Simulation summary

Zn4Sn3MgO8 (No. 6), N-for-O substitution (NO) (site 8 of 8), substituted fraction x = 1/16 by HSE06+D3(BJ) (remark: doubtful: the cell isn't fully relaxed) => calculated widest gap near the Fermi level 1.285 eV, calculated gap between filled and empty levels 1.285 eV, net spin moment of the cell 1 μB, largest spin moment on one atom 0.121 μB
Ag3Pd2Mg4 (No. 164), Cd-for-Mg substitution (CdMg) (next to 7 Ag, 4 Mg and 3 Pd), substituted fraction x = 1/16 by SCAN+rVV10 (remark: doubtful: it includes the strain energy of another functional's geometry) => substitution energy 0.5 eV
Ni2Sr2As2N (No. 2) by PBEsol => volume 18 Å³ per atom
B4Si4Ge4AsP3 (P-4) by PBEsol => energy of mixing from BSiGeAs and BSiGeP in the P-4 structure 6.527 meV/atom
BiCuSr (No. 160) by PET-OMat-S (machine-learned potential) (remark: without LO-TO splitting) => highest zone-center phonon frequency 150 cm⁻¹
IrCaSr2 (No. 62) by HSE03 => density of states within about 0.4 eV of the Fermi level 0.474 states/eV per atom
In4GeS3 (No. 139) by PET-MAD-S 1.6 (machine-learned potential) => lowest optical phonon at the zone centre (negative if imaginary) 31.88 cm⁻¹
Mg3V2O8 (R-3m), (0001) surface, 4.6 Å film by TASK => electron affinity 2.3 eV
CuCoRu(10-10) (No. 164), 4.5 Å slab by HSE06 (remark: doubtful: the run may have ended in a false, metastable or unconverged electronic or spin state) => net magnetic moment 1.3 μB per atom
InMn4Hf (No. 216), Ta-for-Hf substitution (TaHf), substituted fraction x = 1/4 by optPBE-vdW => density of states within about 0.4 eV of the Fermi level 1.507 states/eV per atom, spin polarisation near the Fermi level -4.41 %, net spin moment of the cell 32.64 μB, largest spin moment on one atom 2.339 μB
TaHfC2 (No. 129) by HLE17 => density of states within about 0.2 eV of the Fermi level 0.295 states/eV per atom
RbBrF (No. 139) by r²SCAN => volume 27 Å³ per atom
B3 MgS by r²SCAN => volume 23 Å³ per atom [experimental value: MgS (Fm-3m): volume = 17.61 Å³/atom (diffraction)]
Ga4B2N4AsP (No. 8) by r²SCAN => bulk modulus 173 GPa
ZnMgSe2 (No. 31) by SevenNet-0 (machine-learned potential) => bulk modulus 52 GPa
Fr2MoOCl5 (I4mm), neutral Mo interstitial, 36-atom cell by HSE06 (remark: doubtful: the moment doesn't fit the electron count, so bands are partly filled on this k-mesh) => calculated widest gap near the Fermi level 1.214 eV, calculated gap between filled and empty levels 0.000 eV, net spin moment of the cell 5.5 μB, largest spin moment on one atom 2.096 μB
Ga8TeSe5S2 (No. 1), Ge-for-Ga substitution (GeGa) (site 6 of 8), substituted fraction x = 1/16 by TASK (remark: doubtful: the moment doesn't fit the electron count, so bands are partly filled on this k-mesh) => calculated widest gap near the Fermi level 0.611 eV, calculated gap between filled and empty levels 0.000 eV
Co2B (No. 139) by MACE-MPA-0 (machine-learned potential) => shear modulus (Hill average) 44.39 GPa, Young's modulus (Hill average) 124.5 GPa, Poisson's ratio (Hill average) 0.402, longitudinal speed of sound in a polycrystal 6.007 km/s, transverse speed of sound in a polycrystal 2.428 km/s, elastic Debye temperature 387.0 K
PtHf6Te2 (No. 157), neutral Te-on-Hf antisite (TeHf) (11-fold site), supercell of 27 atoms by LDA => density of states within about 0.4 eV of the Fermi level 0.659 states/eV per atom
Cu2Co (No. 10) by LDA => net magnetic moment 0.5 μB per atom
SnCu2Au2 (No. 127), Sb-for-Sn substitution (SbSn), substituted fraction x = 1/6 by r²SCAN => density of states within about 0.4 eV of the Fermi level 0.261 states/eV per atom
Pd5Nb4 (No. 139), neutral missing Nb atom (VNb), 27-atom simulation cell, Nb-rich chemical potentials by OFR2 (remark: doubtful: it includes the strain energy of another functional's geometry) => formation energy 2.2 eV
Hf5C4N(100) (No. 12), 14.1 Å slab by PBEsol => surface energy 4.3 J/m²
Hf5ScN6 (No. 12), C-for-N substitution (CN) (site 1 of 2), substituted fraction x = 1/18 by PBEsol (remark: doubtful) => substitution energy 1.5 eV
Mn2TiO6 (No. 162), neutral missing Mn atom (VMn), supercell of 27 atoms by PBEsol+DMFT (remark: not the ground state) => largest lasting moment of a d shell in the paramagnet 2.841 μB, largest instantaneous moment of a d shell 3.078 μB
Cu7Ag (No. 69), Li-for-Ag substitution (LiAg), substituted fraction x = 1/4 by r²SCAN => substitution energy -0.5 eV
Cd8Se7Te (Pm), neutral Se interstitial, 32-atom cell by PBEsol => calculated widest gap near the Fermi level 0.342 eV, calculated gap between filled and empty levels 0.342 eV
ZnCd6Te7 (No. 160) by HSE06 => calculated widest gap near the Fermi level 1.618 eV, calculated gap between filled and empty levels 1.618 eV
SnPdLa (No. 157) by r²SCAN+SOC => density of states within about 0.4 eV of the Fermi level 0.367 states/eV per atom
In3CuCo(11-20) (No. 156), 8.8 Å slab by HSE06 => work function 4.3 eV
InPd2La3Mg3 (No. 189) by HSE06 (remark: doubtful: it includes the strain energy of another functional's geometry) => formation energy -0.6 eV per atom
Ta2CN (No. 187) by PBEsol => volume 11 Å³ per atom